crystal & space group & system & functional & result & measured \\
\hline
Cu$_{11}$In$_{9}$ & P2/m, monoclinic & point defect Pb$_{In}$ (site 1 of 5), 1 in 18 & r²SCAN & cell parameter a 7.378 Å; lattice constant b 4.360 Å; lattice parameter c 10.45 Å; average bond length at the dopant site (12 nearest neighbors) 2.987 Å; volume change per atom 1.081 % & - \\
SnGe$_{5}$Se$_{3}$Te$_{3}$ & Cm, monoclinic & - & r²SCAN & cell parameter a 14.93 Å; lattice constant b 4.109 Å; lattice parameter c 12.15 Å & - \\
ruthenium monoboride (RuB) & P$\bar{6}$m2, hexagonal & - & r²SCAN & cell parameter a 2.857 Å; lattice parameter c 2.845 Å; crystallographic density D$_{x}$ 9.242 g cm⁻³; mean distance to the closest neighbouring atom 2.178 Å; shortest interatomic distance d$_{min}$ 2.178 Å & a = 2.851, c = 2.855 Å (experimental value quoted from the source's ref. 10) \\
MgHg$_{3}$S$_{4}$ & P$\bar{4}$3m, cubic & point defect Au$_{Mg}$, 1 in 4 & r²SCAN & cell parameter a 5.857 Å; average bond length at the dopant site (4 nearest neighbors) 2.462 Å; volume change per atom -0.082 % & - \\
NbGe & - & slab cut parallel to the (001) plane, about 10 Å thick & GGA-PBEsol & cell parameter a 5.100 Å; lattice constant b 5.100 Å; mean distance to the closest neighbouring atom 2.632 Å; separation of the outermost nuclei along the surface normal 8.472 Å & - \\
Cu5In & P-62m & - & r²SCAN & cell parameter a 4.602 Å; lattice parameter c 4.260 Å; crystallographic density D$_{x}$ 9.191 g cm⁻³; mean distance to the closest neighbouring atom 2.581 Å; shortest interatomic distance d$_{min}$ 2.550 Å & - \\
V4InC2As & P-6m2 & - & r²SCAN & cell parameter a 3.056 Å; lattice parameter c 12.38 Å; crystallographic density D$_{x}$ 6.924 g cm⁻³; mean distance to the closest neighbouring atom 2.210 Å; shortest interatomic distance d$_{min}$ 2.026 Å & - \\
IrAg$_{2}$CuAl$_{4}$ & P3m1, trigonal & point defect Ni$_{Ir}$, 1 in 4 & r²SCAN & cell parameter a 4.223 Å; lattice parameter c 8.047 Å; average bond length at the dopant site (11 nearest neighbors) 2.656 Å; volume change per atom -1.116 % & - \\